Computed values

When FeGaO₄ (space group No. 14) is calculated with DFT (r2SCAN) (remark: not the ground state), the density ρ is 5.505 g cm⁻³, the average nearest-neighbor distance is 1.841 Å, the lattice parameter a is 5.323 Å, the length of lattice vector b is 4.431 Å, the c-axis lattice parameter is 5.300 Å and the lattice parameter β (conventional cell) is 113.8 °. When Cu₂LaO₄Y (space group No. 164) is calculated with DFT-PBEsol (remark: without LO-TO splitting), the highest-frequency Γ mode without LO–TO splitting is 718 cm-1. When Co4AgCu (space group Amm2) is calculated with EAM (force field), the isotropic shear modulus μ (Hill approximation) is 46.45 GPa, the polycrystalline Young's modulus (Hill) is 126.0 GPa, the Poisson's ratio νH in the Hill approximation is 0.356, the vL (polycrystal) is 4.788 km s⁻¹, the shear sound speed (polycrystalline) is 2.261 km s⁻¹ and the Debye temperature (elastic) is 327.3 K. When Cd₂CuF₈Sr (space group No. 65) is calculated with MACE-MPA-0 (machine-learned potential) (remark: without LO-TO splitting), the highest-frequency Γ mode without LO–TO splitting is 410 cm-1. We ran DFT-PBEsol on Fe₂OSb (space group No. 74) and found that its volume is 15.3 Å³ per atom. When O₆Pb₂TiZr (space group No. 225) is calculated with MACE-MPA-0+D3(BJ) (machine-learned potential), the enthalpy of formation is -2.55 eV/atom. We ran SevenNet-l3i5 (machine-learned potential) on BaTe₃Ti (space group No. 156) and found that its volume is 33.4 Å³ per atom. We ran PBEsol+SOC on Al₃Pd₂U (space group No. 191) (remark: not the ground state) and found that its net magnetization is 0.27 μB/atom. We ran LAK on BiC₂HgZr₄ (space group No. 187) and found that its volume is 19.2 Å³ per atom. We ran HSE06+D3 on AsF₃ (space group No. 40) and found that its strong-absorption onset (α = 10 μm⁻¹) is 7.258 eV, its reflectivity R(λ = 589 nm) is 3.660 %, its optical constant n at 589 nm is 1.473, its imaginary refractive index (589 nm) is 0.000, its optical constant n at 193 nm is 1.736 and its imaginary refractive index (193 nm) is 0.000. We ran DFT-PBEsol on Co₆Fe₅In (space group No. 71) (-1.6% biaxial strain in the (001) plane) and found that its net magnetization is 1.93 μB/atom. When Bi₂Fr₃K₂Rb (space group No. 156) (on the lattice of Cs3RbK2Bi2) is calculated with DFT-PBEsol, the calculated band-gap energy is 0.00 eV. When GaRu₄Y₄ (space group No. 12) is calculated with DFT-PBEsol (remark: without LO-TO splitting), the highest-frequency Γ mode without LO–TO splitting is 247 cm-1. When GeHfMg₂O₆ (space group No. 146) (R3 order with 100% unlike pairs) is calculated with DFT (r2SCAN), the total energy minus that of the R3 configuration in which 46% of pairs are unlike is -2.028 meV atom⁻¹. We ran DFT-PBEsol on Ba₂LaO₆Ru (space group No. 148) and found that its net magnetization is 0.30 μB/atom. When Cl₃CsIIn₂Tl (space group No. 6) is calculated with hybrid DFT (HSE06), the volume is 41.1 Å³ per atom. We ran DFT (r2SCAN) on Sc2FeCo3 (space group R-3m) (remark: doubtful) and found that its c44 is 40.41 GPa, its orbital contribution to the magnetic moment of the most magnetic element is 0.038 Bohr magnetons, its Poisson's ratio νH in the Hill approximation is 0.361, its vL (polycrystal) is 5.495 km s⁻¹, its shear sound speed (polycrystalline) is 2.561 km s⁻¹ and its Debye temperature (elastic) is 357.1 K. We ran r²SCAN+D3(BJ) on F₄Nb (space group No. 139) (+2% biaxial strain in the (001) plane) and found that its lattice parameter a is 4.156 Å, its c-axis lattice parameter is 7.898 Å, its density ρ is 4.112 g cm⁻³, its average nearest-neighbor distance is 1.953 Å, its minimum distance from Nb to its nearest neighbors is 1.869 Å and its maximum first-shell bond length around niobium is 2.078 Å. As measured, unstrained F4Nb (tetragonal, I4/mmm) has a = 4.082, c = 8.161 Å and a density of 4.01 g/cm³ (298 K). We ran hybrid DFT (HSE06) on AlHgScSe₂Te₂ (space group No. 5) (remark: doubtful: it includes the strain energy of another functional's geometry) and found that its enthalpy of formation is -0.85 eV/atom. We ran TASK on LaO₆Sn₂Ta (space group No. 148) and found that its harmonic average of the effective mass of holes over crystal directions is 0.763 m_e and its median photon energy of the optical transitions is 7.607 eV. When PbTe₄Zn₃ (space group No. 160) is calculated with r²SCAN+D3(BJ) (remark: doubtful: it includes the strain energy of another functional's geometry), the enthalpy of formation is -0.43 eV/atom. When La₄Tl₃ (space group No. 148) is calculated with DFT-PBEsol, the D(E) averaged from about 0.4 eV below to about 0.4 eV above EF is 1.056 states/eV per atom, the isotropic shear modulus μ (Hill approximation) is 16.22 GPa, the polycrystalline Young's modulus (Hill) is 43.77 GPa, the c11 is 78.51 GPa, the c12 is 38.90 GPa and the c13 is 29.64 GPa. When Ni₂Te₃ (space group No. 148) is calculated with DFT (r2SCAN), the D(E) averaged from about 0.2 eV below to about 0.2 eV above EF is 0.537 states/eV per atom. When GeS₂ (space group No. 122) (+2% biaxial strain in the (100) plane, other dimensions held) is calculated with DFT (LDA) (remark: doubtful), the harmonic average of the effective mass of holes over crystal directions is 1.184 m_e. When CuPdTa₄ (space group No. 123) is calculated with hybrid DFT (HSE06), the calculated band-gap energy is 0.00 eV. We ran PET-OMat-S (machine-learned potential) on CoRh₂Sr₂ (space group No. 71) and found that its volume is 22.2 Å³ per atom. When HLuO (space group No. 216) is calculated with hybrid DFT (HSE06), the electron effective mass m* is 0.56 m_e. When a sheet of SnS2 (+3% biaxial strain in its plane) is calculated with HSE06@PBE, the calculated band-gap energy is 2.47 eV. When HfO₈Ti₃ (space group No. 8) (-2% biaxial strain in the (100) plane) is calculated with DFT (r2SCAN), the strain energy Es is 9.121 meV atom⁻¹ and the mean in-plane stress σ∥ (positive = tensile) is -5.859 GPa. We ran HISS on B2 NiZn and found that its volume is 11.6 Å³ per atom. As measured, NiZn (Pm-3m) has a volume of 12.30 Å³/atom (diffraction). When CrPPd (space group No. 189) (spins up-up-down) is calculated with hybrid DFT (HSE06), the net magnetization is 0.35 μB/atom. We ran DFT (LDA) on Al₄PtSi (space group No. 123) and found that its D(E) averaged from about 0.2 eV below to about 0.2 eV above EF is 0.268 states/eV per atom.